Computed values

| crystal | space group | system | functional | remark | volume [Å³ per atom] | observed |
|---|---|---|---|---|---|---|
| ordered In0.75Ga0.25P0.5As0.5 | Cmm2, #35 | - | GGA-PBEsol | - | 25.3 | - |
| C7H7ClO4 | P-1, #2 | - | r²SCAN+D3(BJ) | - | 10.0 | volume = 10.36 Å³/atom (120 K, diffraction) |
| ordered Mg0.5Cd0.5S0.75Te0.25 | R3m, #160 | - | r²SCAN | - | 26.5 | - |
| AgBi | Cmcm, #63 | - | optPBE-vdW | - | 25.4 | - |
| Ti3Si4 | C2/m | - | r²SCAN | - | 16.5 | - |
| In2BiSb | P2_1/m, #11 | -0.75% (100) biaxial strain | GGA-PBEsol | - | 28.3 | - |
| ordered In0.875Al0.125Sb | Amm2, #38 | - | PET-MAD-S 1.6 (machine-learned potential) | - | 34.2 | - |
| NdPd2Sn2 | I4/mmm, #139 | -1% uniaxial deformation along [100] | r²SCAN | doubtful: the cells may be in different spin or electronic states, so their differences needn't come from the stated change | 22.9 | - |